Computed values

formula, space group, case, functional, remark, volume [Å3/atom], experiment
Pd8Zn2Bi, C2/m, -, PBEsol, -, 15, -
SC16 GaAs, -, (001) in-plane biaxial strain of +2.4%, r2SCANh, -, 22, unstrained GaAs (F-43m): volume = 22.59 Å³/atom (diffraction)
La3LuSc2O9, P3m1, -, SevenNet-0 (machine-learned potential), -, 14, -
GeSi13, Cm, -, PET-OMat-S (machine-learned potential), -, 21, -
Sc4SbTe4, C2/m, under uniaxial strain of +2% in the [001] direction, HISS, -, 28, -
scheelite-type BaWO4, -, (001) in-plane biaxial strain of -0.75%, r2SCAN, -, 17, -
shandite-type Co3Sn2S2, -, -, PBEsol, -, 15, volume = 15.54 Å³/atom (diffraction)
MnCo2Ge, Fm-3m, +3% biaxial strain in the (001) plane, HSE06, doubtful, 12, -